Relaxed structures from a DFT study of interstitial P in Ga2O3 (C2/m)

They can include metastable forms, forms that only their symmetry keeps from distorting, and reference structures, such as a clean host or a free molecule. Many lattices were held, and may come from another functional.

A supercell with the defect (36 Ga, 54 O and 1 P atoms, charge +5), relaxed in r2SCAN:
91
Lattice="0 9.1397 0 7.5287 4.5699 -5.651 -10.8849 0 -5.6579" pbc="T T T"
Ga -3.349 4.571 -10.671
O -3.664 9.14 -9.85
O -3.776 6.138 -9.847
O -3.776 12.144 -9.846
Ga -2.667 7.597 -9.642
Ga -2.667 10.684 -9.642
O 0.218 9.144 -9.152
O -6.004 4.573 -9.141
P -0.886 4.571 -9.058
O -6.053 7.67 -9.126
O -6.053 10.615 -9.126
O -0.003 5.842 -8.917
O -0.004 12.438 -8.919
O -1.986 4.571 -7.992
O -2.255 7.624 -7.844
O -2.253 10.66 -7.844
Ga -5.369 7.527 -7.484
Ga -5.37 10.759 -7.484
Ga -5.44 4.573 -7.413
Ga 0.7 9.142 -7.365
Ga 0.763 6.097 -7.143
O 1.711 7.621 -7.106
O 1.711 10.663 -7.106
Ga 0.764 12.187 -7.142
O -4.419 3.094 -7.037
O 1.734 4.572 -7.012
O -4.418 6.052 -7.038
Ga -8.656 1.616 -6.804
Ga -8.656 7.529 -6.804
O -4.65 9.144 -6.828
Ga -8.698 4.573 -6.744
Ga 3.615 4.57 -6.674
Ga 3.624 7.646 -6.72
Ga -2.49 9.142 -6.677
Ga 3.624 10.635 -6.719
Ga -2.547 2.994 -6.629
Ga -2.546 6.151 -6.629
O -6.749 1.58 -6.056
O -6.781 4.574 -6.072
O -6.747 7.566 -6.054
O -0.663 3.055 -5.977
O 5.67 4.57 -5.954
O -0.663 6.089 -5.976
O 5.489 7.634 -5.994
O -0.613 9.141 -6.044
O 5.489 10.648 -5.994
Ga -6.059 9.144 -5.379
O -8.811 2.975 -5.288
O -2.729 4.573 -5.343
O 3.413 6.078 -5.328
O -8.812 6.168 -5.29
O -2.7 7.625 -5.3
O 3.422 9.142 -5.336
O -2.7 10.659 -5.3
O 3.413 12.206 -5.327
O -8.951 9.14 -4.867
Ga -6.923 3.125 -4.72
Ga -6.924 6.027 -4.718
Ga 5.337 9.141 -4.672
Ga 5.211 6.157 -4.587
Ga -0.761 7.61 -4.643
Ga -0.762 10.677 -4.642
Ga 5.211 12.127 -4.587
Ga -0.849 4.574 -4.509
O -5.073 2.982 -4.255
O 1.068 4.573 -4.295
O -5.073 6.159 -4.255
O 1.124 7.637 -4.222
O 1.123 10.647 -4.224
Ga 2.079 3.067 -4.018
Ga -4.107 4.571 -4.021
Ga 2.08 6.078 -4.018
O -4.909 9.14 -4.023
Ga 2.163 9.143 -3.963
Ga -3.898 1.573 -3.887
Ga -3.898 7.568 -3.887
O -1.238 9.144 -3.566
O -1.145 3.008 -3.405
O -1.145 6.14 -3.405
O -3.569 4.571 -2.267
O 2.565 3.082 -2.239
O 2.568 6.063 -2.24
O -3.441 1.517 -2.137
O -3.442 7.623 -2.137
O 2.544 9.143 -2.095
Ga -0.788 9.142 -1.864
Ga -0.693 3.029 -1.623
Ga -0.693 6.116 -1.623
O 0.296 4.573 -1.321
O 0.286 1.424 -1.21
O 0.287 7.722 -1.21

A supercell with the defect (64 Ga, 96 O and 1 P atoms, charge +5), relaxed in r2SCAN:
161
Lattice="0 -12.1863 0 10.8849 0 5.6579 -2.7817 -6.0931 11.3065" pbc="T T T"
Ga -0.008 -12.193 0.611
O -0.279 -7.634 1.392
O -0.28 -4.56 1.392
Ga 0.692 -9.173 1.67
Ga 0.701 -6.097 1.652
Ga 0.692 -3.021 1.671
P 2.479 -12.191 2.241
O 3.563 -7.653 2.172
O 3.562 -4.537 2.173
O 3.375 -10.931 2.386
O 3.375 -1.264 2.386
O 1.369 -12.19 3.288
O 1.198 -9.168 3.436
O 1.204 -6.096 3.423
O 1.198 -3.023 3.436
Ga 4.052 -7.619 3.951
Ga 4.052 -4.572 3.951
Ga 4.13 -10.664 4.167
O 5.075 -9.14 4.218
O 5.035 -6.095 4.249
O 5.076 -3.052 4.22
Ga 4.131 -1.529 4.168
O 5.11 -12.189 4.317
Ga 0.778 -13.777 4.647
Ga 0.778 -10.599 4.647
Ga 6.986 -9.107 4.639
Ga 0.833 -7.612 4.568
Ga 6.957 -6.095 4.598
Ga 0.833 -4.579 4.568
Ga 6.987 -3.084 4.64
Ga 6.998 -12.188 4.702
O 2.688 -13.694 5.305
O 2.688 -10.682 5.304
O 2.72 -7.636 5.259
O 8.847 -6.095 5.315
O 2.72 -4.553 5.259
O 9.008 -12.187 5.359
O 8.841 -9.121 5.356
O 8.841 -3.068 5.357
O 0.63 -12.188 5.902
O 6.775 -10.675 6.045
O 0.647 -9.137 5.995
O 6.776 -7.61 6.006
O 0.669 -6.095 5.995
O 6.777 -4.581 6.007
O 0.647 -3.052 5.994
O 6.775 -1.516 6.045
Ga 2.562 -6.095 6.597
Ga 2.515 -12.188 6.714
Ga 2.539 -9.15 6.663
Ga 8.686 -7.595 6.719
Ga 8.686 -4.597 6.719
Ga 2.538 -3.04 6.663
Ga 8.563 -10.577 6.839
Ga 8.56 -1.616 6.841
O -1.694 -13.715 6.999
O 4.43 -12.188 7.029
O -1.694 -10.656 6.999
O 4.441 -9.148 7.018
O 4.441 -3.041 7.018
O 10.474 -10.633 7.108
O -1.665 -7.586 7.134
O 4.422 -6.095 7.066
O -1.665 -4.599 7.133
O 10.471 -1.563 7.111
Ga -0.7 -15.225 7.28
Ga -0.711 -12.185 7.252
Ga -0.699 -9.146 7.282
Ga 5.447 -7.617 7.307
Ga -0.611 -6.093 7.347
Ga 5.447 -4.572 7.307
Ga 5.425 -13.704 7.37
Ga 5.426 -10.672 7.37
O 2.148 -13.714 7.843
O 2.148 -10.661 7.843
O 2.138 -7.611 7.788
O 2.138 -4.579 7.787
O 8.253 -12.189 7.884
O 8.23 -9.064 7.931
O 8.318 -6.096 7.88
O 8.228 -3.13 7.933
O -0.22 -12.184 9.032
O -0.212 -15.193 9.064
O 5.925 -13.71 9.129
O 5.926 -10.664 9.129
O -0.212 -9.175 9.066
O 5.756 -7.597 9.124
O 5.756 -4.591 9.124
O -0.22 -6.092 9.22
Ga 2.741 -7.724 9.461
Ga 2.742 -4.465 9.461
Ga 2.653 -13.672 9.602
Ga 2.652 -10.703 9.602
Ga 8.84 -6.096 9.635
Ga 8.761 -12.189 9.657
Ga 8.807 -9.137 9.672
Ga 8.807 -3.055 9.673
O 9.801 -13.698 9.897
O 3.664 -12.187 9.933
O 9.802 -10.68 9.896
O 3.643 -15.179 9.964
O 3.642 -9.196 9.964
O 9.81 -7.624 9.973
O 9.81 -4.567 9.973
O 3.426 -6.094 10.127
Ga -0.559 -16.652 10.166
Ga -0.589 -13.661 10.2
Ga -0.59 -10.707 10.203
Ga -0.558 -7.717 10.169
Ga 5.571 -15.219 10.281
Ga 5.576 -12.187 10.294
Ga 5.57 -9.155 10.282
Ga 5.598 -6.094 10.301
O 1.36 -16.703 10.901
O 1.298 -13.698 10.905
O 1.298 -10.675 10.906
O 1.359 -7.67 10.902
O 7.481 -6.094 10.927
O 7.463 -15.246 10.973
O 7.443 -12.187 10.985
O 7.463 -9.128 10.974
O -0.742 -12.187 11.63
Ga 2.052 -6.093 11.575
O -0.706 -15.342 11.676
O 5.386 -13.733 11.702
O 5.386 -10.64 11.703
O -0.708 -9.034 11.676
O 5.398 -7.623 11.663
O 5.398 -4.565 11.663
O -0.844 -6.098 12.089
Ga 1.187 -15.136 12.23
Ga 1.186 -9.238 12.232
Ga 1.123 -12.187 12.348
Ga 7.34 -7.636 12.299
Ga 7.34 -4.549 12.298
Ga 7.267 -13.709 12.406
Ga 7.267 -10.661 12.407
O 3.028 -15.304 12.742
O 3.025 -12.187 12.67
O 3.028 -9.072 12.743
O 3.206 -6.095 12.935
Ga 4.02 -13.714 12.98
Ga 4.02 -10.661 12.98
Ga 4.217 -16.703 13.088
Ga 4.218 -7.673 13.088
O 6.851 -6.093 13.391
O 6.97 -15.284 13.561
O 6.942 -12.185 13.552
O 6.971 -9.086 13.563
O 4.527 -13.716 14.745
O 4.527 -10.661 14.745
O 4.65 -16.764 14.854
O 4.649 -7.612 14.854
Ga 7.279 -6.089 15.096
Ga 7.405 -12.185 15.324
Ga 7.386 -15.257 15.354
Ga 7.386 -9.112 15.356
O 8.4 -13.733 15.606
O 8.4 -10.636 15.607
O 8.379 -16.869 15.751
O 8.379 -7.497 15.757

A supercell with the defect (36 Ga, 54 O and 1 P atoms, charge +5), relaxed in HSE06:
91
Lattice="0 9.1259 0 7.529 4.563 -5.6313 -10.8985 0 -5.6559" pbc="T T T"
Ga -3.368 4.561 -10.604
O -3.79 6.14 -9.839
O -3.669 9.124 -9.842
O -3.789 12.108 -9.839
Ga -2.679 7.586 -9.62
Ga -2.678 10.661 -9.62
O -5.986 4.562 -9.121
O -6.043 7.652 -9.107
O 0.226 9.124 -9.127
O -6.043 10.597 -9.107
P -0.903 4.562 -9.02
O -0.024 5.827 -8.878
O -0.024 12.422 -8.879
O -2.006 4.562 -7.964
O -2.29 7.61 -7.822
O -2.287 10.638 -7.822
Ga -5.366 7.513 -7.472
Ga -5.368 10.736 -7.471
Ga -5.44 4.561 -7.396
Ga 0.698 9.124 -7.342
Ga 0.75 6.083 -7.112
O 1.693 7.601 -7.078
O 1.693 10.648 -7.078
Ga 0.749 12.166 -7.112
O -4.431 3.083 -7.021
O 1.714 4.561 -6.983
O -4.43 6.04 -7.021
Ga -8.675 1.612 -6.804
Ga -8.674 7.508 -6.804
O -4.67 9.125 -6.817
Ga -8.717 4.561 -6.745
Ga 3.597 4.56 -6.658
Ga 3.611 7.632 -6.702
Ga -2.486 9.124 -6.657
Ga 3.611 10.615 -6.702
Ga -2.561 2.979 -6.6
Ga -2.561 6.143 -6.6
O -6.764 1.569 -6.053
O -6.795 4.56 -6.075
O -6.762 7.551 -6.051
O -0.677 3.041 -5.957
O -0.677 6.08 -5.956
O 5.479 7.621 -5.984
O -0.621 9.123 -6.032
O 5.479 10.626 -5.984
O 5.682 4.56 -5.934
Ga -6.088 9.123 -5.381
O -8.82 2.967 -5.276
O -2.742 4.561 -5.319
O 3.412 6.059 -5.301
O -8.82 6.154 -5.278
O -2.71 7.612 -5.271
O 3.417 9.124 -5.311
O -2.711 10.636 -5.271
O 3.412 12.189 -5.3
O -8.975 9.124 -4.841
Ga -6.936 3.119 -4.721
Ga -6.935 6.002 -4.722
Ga 5.338 9.124 -4.654
Ga 5.208 6.145 -4.573
Ga -0.767 7.592 -4.615
Ga -0.767 10.657 -4.615
Ga 5.208 12.103 -4.573
Ga -0.856 4.561 -4.486
O -5.089 2.975 -4.254
O 1.064 4.561 -4.283
O -5.088 6.143 -4.254
O 1.123 7.618 -4.216
O 1.123 10.629 -4.217
Ga 2.069 3.058 -4.009
Ga -4.128 4.559 -4.015
Ga 2.069 6.063 -4.008
O -4.934 9.122 -4.039
Ga 2.148 9.124 -3.957
Ga -3.929 1.562 -3.884
Ga -3.929 7.556 -3.884
O -1.21 9.125 -3.539
O -1.135 3.002 -3.386
O -1.136 6.121 -3.386
O -3.605 4.56 -2.265
O 2.549 3.073 -2.235
O 2.552 6.047 -2.235
O -3.483 1.51 -2.139
O -3.482 7.609 -2.139
O 2.523 9.124 -2.089
Ga -0.763 9.124 -1.843
Ga -0.692 3.023 -1.609
Ga -0.692 6.099 -1.609
O 0.294 4.561 -1.312
O 0.29 1.43 -1.209
O 0.29 7.693 -1.211

A supercell with the defect (36 Ga, 54 O and 1 P atoms, charge +5), relaxed in PBEsol:
91
Lattice="0 9.148 0 7.5225 4.574 -5.6366 -10.8866 0 -5.6577" pbc="T T T"
Ga -3.357 4.573 -10.642
O -3.789 6.139 -9.82
O -3.673 9.146 -9.829
O -3.787 12.155 -9.82
Ga -2.679 7.6 -9.628
Ga -2.678 10.693 -9.628
O -6.022 4.574 -9.129
O -6.069 7.675 -9.112
O 0.199 9.147 -9.134
O -6.068 10.621 -9.112
P -0.891 4.574 -9.041
O -0.006 5.858 -8.901
O -0.006 12.438 -8.904
O -2.004 4.573 -7.972
O -2.262 7.624 -7.831
O -2.258 10.667 -7.831
Ga -5.363 7.533 -7.48
Ga -5.366 10.761 -7.478
Ga -5.446 4.573 -7.406
Ga 0.694 9.147 -7.352
Ga 0.757 6.098 -7.119
O 1.699 7.624 -7.09
O 1.7 10.671 -7.09
Ga 0.756 12.196 -7.121
O -4.429 3.093 -7.021
O 1.725 4.573 -6.994
O -4.429 6.052 -7.021
Ga -8.661 1.61 -6.804
Ga -8.661 7.531 -6.805
O -4.65 9.148 -6.816
Ga -8.705 4.571 -6.742
Ga 3.607 4.571 -6.661
Ga 3.614 7.649 -6.708
Ga -2.494 9.146 -6.67
Ga 3.614 10.641 -6.708
Ga -2.557 2.991 -6.616
Ga -2.557 6.152 -6.616
O -6.788 4.57 -6.066
O -6.754 1.575 -6.05
O -0.673 3.054 -5.96
O -0.672 6.088 -5.959
O -6.75 7.565 -6.049
O 5.48 7.637 -5.977
O -0.619 9.145 -6.031
O 5.48 10.654 -5.976
O 5.657 4.57 -5.938
Ga -6.076 9.144 -5.366
O -8.817 2.972 -5.285
O -2.738 4.572 -5.332
O 3.402 6.081 -5.315
O -8.817 6.172 -5.287
O -2.707 7.628 -5.288
O 3.414 9.146 -5.322
O -2.708 10.663 -5.289
O 3.402 12.212 -5.314
O -8.95 9.147 -4.878
Ga -6.929 3.118 -4.713
Ga -6.928 6.024 -4.715
Ga 5.331 9.147 -4.655
Ga 5.2 6.16 -4.571
Ga -0.769 7.611 -4.626
Ga -0.769 10.682 -4.626
Ga 5.201 12.135 -4.571
Ga -0.859 4.573 -4.492
O 1.06 4.571 -4.282
O -5.08 2.98 -4.245
O -5.079 6.158 -4.246
O 1.116 7.638 -4.205
O 1.116 10.651 -4.207
Ga 2.067 3.064 -4.006
Ga -4.119 4.569 -4.013
Ga 2.068 6.078 -4.006
O -4.927 9.143 -4.008
Ga 2.152 9.145 -3.954
Ga -3.911 1.566 -3.882
Ga -3.911 7.572 -3.882
O -1.254 9.148 -3.555
O -1.156 3.006 -3.393
O -1.158 6.14 -3.393
O -3.569 4.57 -2.263
O 2.568 3.079 -2.232
O 2.572 6.061 -2.232
O -3.438 1.513 -2.136
O -3.439 7.626 -2.136
O 2.546 9.145 -2.09
Ga -0.788 9.145 -1.858
Ga -0.694 3.026 -1.615
Ga -0.694 6.117 -1.616
O 0.291 4.572 -1.311
O 0.282 1.421 -1.199
O 0.282 7.722 -1.203
